Simulation summary

ordered Cd0.5Zn0.5O (R3m), (0001) biaxial strain, ε = +1% by DFT (PBEsol) -> energy relative to the unstrained cell 1.165 meV/atom, mean in-plane stress, positive in tension 1.460 GPa
cassiterite (SnO2) by DFT-LDA -> formation energy -2.04 eV per atom; vs observed: formation enthalpy = -580.7 kJ/mol (tetragonal, 298 K)
HfZrS4, sheet, +2.4% uniaxial strain along a shortest lattice vector by DFT (PBE) -> theoretical smallest direct gap 1.173 eV
ReSeTe (R3m) by DFT-LDA -> density of states at the Fermi level 0.825 states/eV per atom, mean Fermi velocity 3.387 10⁵ m/s
BiSbSe4 (Cmcm) by r2SCAN meta-GGA -> density 5.116 g/cm³, mean distance to the nearest neighbour 2.530 Å, lattice constant a 9.541 Å, lattice constant b 8.828 Å, lattice constant c 9.968 Å, mean distance from the Sb site to its 4 nearest neighbours 2.500 Å
orthorhombic ZnGeN2 by DFT (PBE) -> lattice constant a 5.511 Å, lattice constant b 6.496 Å, lattice constant c 5.249 Å, density 5.869 g/cm³, mean distance to the nearest neighbour 1.919 Å; vs observed: a = 5.467, b = 6.446, c = 5.191 Å (powder XRD, on the paper's own axes)
InBNP (Pmm2) by rev-vdW-DF2 -> density of states within about 0.2 eV of the Fermi level 0.359 states/eV per atom
Li6SiWTe8 (P-42m), (001) biaxial strain, ε = +1.6% by AM05 -> volume 37.6 Å³ per atom
RbAgF3 (Pm-3m) by SevenNet-0 (machine-learned potential) (remark: without LO-TO splitting) -> highest zone-center phonon 329 cm⁻¹; vs observed: RbAgF3 (tetragonal distorted perovskite, I4/mcm): highest zone-centre phonon = 477 cm⁻¹ (powder, 300 K, Raman)
VSn2Se6 (P-3m1), [11-20]–[0001] shear strain: +2.25% by DFT-LDA -> magnetic moment 0.13 μB per atom
ordered Sb2S1.5Te1.5 (C2/m) by MACE-MPA-0+D3(BJ) (machine-learned potential) -> bulk modulus 28 GPa
NaLiSe (F-43m), (001) biaxial strain, ε = -2.25% by PBE0@PBE -> theoretical band gap 4.12 eV